Calculations on CsCl-type AlCo with r²SCAN yield a V/N of 11 A^3/atom.
Calculations on Li3YI6 in C2/m with r2SCAN+rVV10 yield a V/N of 33 A^3/atom.
Calculations on rock-salt AgCl in #225 with r2SCAN+rVV10 yield a V/N of 21 A^3/atom. Experimentally, it has a volume of 21.33 Å³/atom (diffraction).
Calculations on high-temperature clinoenstatite (MgSiO3) with r²SCAN yield a V/N of 11 A^3/atom. In experiments on MgSiO3 (Pbca), the volume is 10.40 Å³/atom (diffraction).
Calculations on ZnCdSiS4 in #82 with PBEsol yield a V/N of 21 A^3/atom.
Calculations on Ba2SiSe4 in #11 with r²SCAN yield a V/N of 31 A^3/atom.
With LDA, we obtain for praseodymium iron aluminum silicide (Pr2FeAl4Si2) in #139 a V/N of 19 A^3/atom.
Calculations on erbium nickel antimonide (ErNiSb) in #129 with r²SCAN yield a V/N of 20 A^3/atom. Experiment gives ErNiSb (F-43m) a volume of 20.55 Å³/atom (diffraction).
Calculations on BeGa2I4 in P21 with r2SCAN+rVV10 yield a V/N of 34 A^3/atom.
With r²SCAN, we obtain for β-Sn in #141 a V/N of 28 A^3/atom. Measurements on it find a volume of 27.05 Å³/atom (diffraction).
Calculations on Cs4Sb2O5 in #8 with r²SCAN yield a V/N of 27 A^3/atom.
Calculations on InSiAsO6 in P312 with r²SCAN yield a V/N of 10 A^3/atom.
Calculations on CaSn(BO3)2 in R-3 with r²SCAN yield a V/N of 11 A^3/atom. As measured, it has a volume of 10.96 Å³/atom (diffraction).
With r2SCAN+rVV10, we obtain for tantalum rhenium oxide (TaReO6) in #148 a V/N of 13 A^3/atom.
With r²SCAN, we obtain for CsSrPd4 in F-43m a V/N of 21 A^3/atom.
Calculations on Ru3SiP in #156 with r²SCAN yield a V/N of 14 A^3/atom.